| crystal | symmetry | system | theory | remark | result | experiment |
|---|---|---|---|---|---|---|
| CSi3 | P3m1 | under uniaxial strain of +2.4% in the [0001] direction, other dimensions fixed | PET-OMAD-S (machine-learned potential) | - | E_strained − E_unstrained 7.914 meV atom⁻¹; uniaxial stress (+ tensile, − compressive) 7.080 GPa | - |
| WP (tungsten monophosphide) | P-6m2 | in the NbP lattice | PBEsol | - | average nearest-neighbor distance 2.523 angstrom; average of the 6 shortest interatomic distances from the W site 2.523 angstrom | - |
| In5AlSb6 | P3m1 | - | PBEsol | without LO-TO splitting | highest-frequency Γ mode without LO–TO splitting 303 cm^-1 | - |
| Lu2Si2O7 (lutetium disilicate) | Fd-3m | uniaxial strain ∥ [110]: +1% | PBEsol | - | volume 9.9 Å3/atom | unstrained Lu2Si2O7 (C2/m): volume 12.51 Å³/atom (293 K, diffraction) |
| Nb3VO8 | Cmmm | - | PET-OMat-S (machine-learned potential) | - | lowest zone-center optical phonon frequency (negative if imaginary) 72.33 cm^-1 | - |
| ordered Cd0.25Zn0.75S | P3m1 | - | PW91 | - | hole effective mass (harmonic mean over directions) 0.479 mₑ | - |
| cubic perovskite strontium hafnium sulfide | - | - | PBEsol | - | C44 28.24 GPa; Poisson's ratio from the Hill-averaged bulk and shear moduli 0.290; polycrystalline longitudinal sound velocity 5.197 km s⁻¹; polycrystalline transverse sound velocity 2.828 km s⁻¹; elastic-constant Debye temperature T_D 326.1 K | - |
| ReMoSe4 | P-6m2 | - | PBE | doubtful: it includes the strain energy of another functional's geometry | heat of formation -0.37 eV atom⁻¹ | - |
| Ge4P2BrCl | - | 2D slab, uniaxially strained in-plane by +6%, normal to a shortest lattice vector | LDA | - | calculated band gap 1.05 eV | - |
| Ti2InN | P63/mmc | -2.25% uniaxial strain along [11-20] | r²SCAN | - | volume 14.2 Å3/atom | - |
| ordered MoSe1.25S0.75 | Cm | - | r2SCAN+D3(BJ) | - | hole effective mass (harmonic mean over directions) 0.850 mₑ | - |
| Cd2Mg2S3Se | P3m1 | - | MACE-MPA-0 (machine-learned potential) | - | C44 14.47 GPa; Poisson's ratio from the Hill-averaged bulk and shear moduli 0.355; polycrystalline longitudinal sound velocity 4.414 km s⁻¹; polycrystalline transverse sound velocity 2.094 km s⁻¹; elastic-constant Debye temperature T_D 237.4 K | - |
| AuFeMn2O6 | R3 | - | PBEsol | - | mass density 7.406 g/cm³; average nearest-neighbor distance 1.906 angstrom; unit-cell parameter a 4.975 angstrom; unit-cell parameter c 14.39 angstrom; average of the 3 shortest interatomic distances from the Au site 2.161 angstrom | - |
| ordered AlP0.5As0.5 | P-4m2 | - | PET-OMAD-S (machine-learned potential) | - | volume 21.6 Å3/atom | - |
| PbZrO3 (lead(II) zirconate) | P4mm | under biaxial strain of +2% in the (001) plane | PBEsol | doubtful | E_strained − E_unstrained 7.628 meV atom⁻¹ | - |
| V2MoO6 | P42/mnm | - | LDA+U | - | magnetic moment per atom 0.26 Bohr magnetons per atom | - |
| wurtzite magnesium monoxide | P63mc | - | PBE0 | - | calculated minimum direct band gap 5.720 eV | MgO (Fm-3m): band gap 7.8 eV (direct) |
| Si2GeO6 | C222 | - | PBE0@PBE | - | calculated minimum direct band gap 7.172 eV | - |
| PdPb2 | I4/mcm | under uniaxial strain of +3% in the [001] direction, other dimensions fixed | PBE | - | calculated band gap 0.00 eV | unstrained PdPb2 (I4/mcm): band gap 0 eV (a metal, no gap) |
| CsLuS2O8 | C2/m | - | PBE+D3(BJ) | doubtful | hole effective mass (harmonic mean over directions) 4.004 mₑ | - |
| KMnMo2O8 | C2/m | - | PBE+U | - | heat of formation -2.12 eV atom⁻¹ | - |
| wurtzite aluminum monophosphide | P63mc | - | PBEsol | - | calculated minimum direct band gap 2.312 eV | AlP (zincblende, F-43m): smallest direct gap 3.63 eV (4 K, optical) |
| ZrSSe | P3m1 | - | rev-vdW-DF2 | - | modulus of rigidity (Hill average) 25.65 GPa; E_VRH 62.66 GPa; C11 126.0 GPa; C12 26.20 GPa; C13 10.30 GPa | - |
| NbWSe2Te2 | P-6m2 | -1.5% uniaxial strain along [11-20] | rev-vdW-DF2 | - | D(E) averaged from about 0.2 eV below to about 0.2 eV above E_F 0.603 states/eV per atom; E_strained − E_unstrained 2.303 meV atom⁻¹; uniaxial stress (+ tensile, − compressive) -1.907 GPa | - |